First-principles data

PET-MAD-S 1.6 (machine-learned potential) gives HfTiPd2Ni2Al2 in Pmn2_1, #31 ((001) plane strained biaxially by -1%) a strain energy per atom of 0.780 meV/atom and a mean in-plane stress σ∥ (positive = tensile) of -0.878 GPa.

PBEsol gives AuAlS2 (gold aluminum sulfide) in P4_2/m, #84 (remark: doubtful: it relaxed to a cell whose proportions differ from the given one's by over 8%) a volume per atom of 25 Å³ per atom.

HSE06 predicts that MnS6F2 in C2/m, #12 (opposite spins on successive (110) layers) has a magnetic moment per atom of 0.0 μ_B/atom.

LDA predicts that MnFeRhGe (manganese iron rhodium germanide) in F-43m, #216 ((111) plane strained biaxially by -1.6%) has a magnetic moment per atom of 1.0 μ_B/atom.

MACE-MPA-0 (machine-learned potential) predicts that La3CoO (lanthanum cobalt oxide) in Pm-3m, #221 (remark: without LO-TO splitting) has a maximum zone-center phonon frequency (no LO-TO splitting) of 218 cm-1.

PBEsol gives cubic perovskite PZO a volume per atom of 14 Å³ per atom. In experiments on PbZrO3 (Pbam), the volume is 14.25 Å³/atom (300 K, diffraction).

PBEsol gives intermetallic TiCo4Al3 in I4/mmm, #139 (under an applied pressure of 3 GPa) a magnetic moment per atom of 0.1 μ_B/atom.

SevenNet-0 (machine-learned potential) gives intermetallic VMo6Cr in Cmmm, #65 (remark: without LO-TO splitting) a maximum zone-center phonon frequency (no LO-TO splitting) of 189 cm-1.

r2SCAN predicts that NiInGaTe4 (nickel indium gallium telluride) in I-4, #82 has a density of states within about 0.2 eV of the Fermi energy of 0.819 states/eV per atom.

PBEsol gives Sr4Pd8Bi3Sb in Fmm2 a density of states within about 0.4 eV of the Fermi energy of 0.478 states/eV per atom.

SCAN gives Mg2Hg4SSe5 in P3m1, #156 a calculated bandgap of 0.0 eV.

SevenNet-0 (machine-learned potential) predicts that La4IrO7 (lanthanum iridium oxide) in C2/m, #12 (-4.5% axial strain along [010] at fixed cross-section) has a strain energy per atom of 23.15 meV/atom and a longitudinal stress in uniaxial tension (+) or compression (−) of -11.30 GPa.

PET-OMat-S (machine-learned potential) gives Zr4HfTaMo2C8 in C2/m (-2% biaxial strain in the (001) plane) a volume per atom of 12 Å³ per atom.

HSE06 gives Ga3AlAs3Sb in R3m (+2.4% biaxial strain in the (0001) plane) a volume per atom of 25 Å³ per atom.

r2SCAN predicts that ordered Zr0.5Ti0.5Si in Pmm2, #25 (under an applied pressure of 3 GPa) has a unit cell dimension a of 3.722 angstrom, a cell parameter along the b axis of 7.549 angstrom, a lattice constant c of 9.157 angstrom, a density of 5.041 g cm⁻³, a mean NN distance of 2.639 angstrom and a shortest Ti nearest-neighbour distance of 2.579 angstrom.

r2SCAN predicts that Pb3ZnS2Se2 in P3m1, #156 has a density of 5.931 g cm⁻³, a mean NN distance of 2.654 angstrom, a unit cell dimension a of 3.988 angstrom, a lattice constant c of 18.48 angstrom and a mean bond length between the Pb site and its 4 nearest neighbours of 2.972 angstrom.

optB88-vdW predicts that CoNiV4Se8 (cobalt nickel vanadium selenide) in P-1, #2 (under an applied pressure of 15 GPa) has a density of states within about 0.4 eV of the Fermi energy of 0.659 states/eV per atom.

r²SCAN+rVV10 predicts that C3H9ClSi in P2_1/m, #11 has a calculated direct gap Eg,dir of 6.308 eV.

LDA gives Ba3PbO4 (barium lead oxide) in Cmmm, #65 a vt (polycrystal) of 2.330 km/s and a Debye characteristic temperature from elastic data of 289.8 K.

PBEsol gives LiLaTi2O6 (lithium lanthanum titanium oxide) in Amm2, #38 (remark: doubtful) a directional harmonic mean hole mass ⟨1/mh*⟩⁻¹ of 1.302 m0.

rVV10 gives ZrTaSe2Te2 in P-3m1, #164 (under an applied pressure of 0.5 GPa) a volume per atom of 27 Å³ per atom.

rev-vdW-DF2 predicts that YOI in R-3m (-2.4% biaxial strain in the (0001) plane) has a CBM effective mass of 1.26 m0.

PBEsol gives intermetallic CrIrZn4 in C2/m, #12 (remark: not the ground state) a polycrystalline longitudinal elastic wave velocity vl of 4.988 km/s, a vt (polycrystal) of 2.764 km/s and a Debye characteristic temperature from elastic data of 385.7 K.

r2SCAN gives MoCu2B4 (molybdenum copper boride) in Immm, #71 a calculated bandgap of 0.0 eV.

r2SCAN predicts that Li2Sn3GeTe6 in C2/m, #12 has a mean bond length between the Li site and its 6 nearest neighbours of 2.994 angstrom.

SevenNet-l3i5 (machine-learned potential) predicts that intermetallic Hf3VCo4 in P4/mmm, #123 has a volume per atom of 15 Å³ per atom.

HSEsol+SOC gives CoTi2Te4 (cobalt titanium telluride) in C2/m, #12 a density of states within about 0.2 eV of the Fermi energy of 0.497 states/eV per atom.

HSE06 gives Na5NpO6 (sodium neptunium oxide) in C2/m, #12 ((100) plane strained biaxially by +1.5%) a calculated direct gap Eg,dir of 3.287 eV.

r2SCAN gives intermetallic CsBaBi in P4/nmm, #129 (under an applied pressure of 3 GPa) (remark: doubtful) a CBM effective mass of 0.95 m0.

r2SCAN gives intermetallic MgNiGa in I4mm, #107 an E_f of -0.3 eV atom⁻¹.

TM gives WPd5Te in P4/mmm a density of states within about 0.4 eV of the Fermi energy of 0.842 states/eV per atom.

PBEsol predicts that Ti2RhNiAg2Al2 in Fmm2, #42 has an E_f of -0.3 eV atom⁻¹.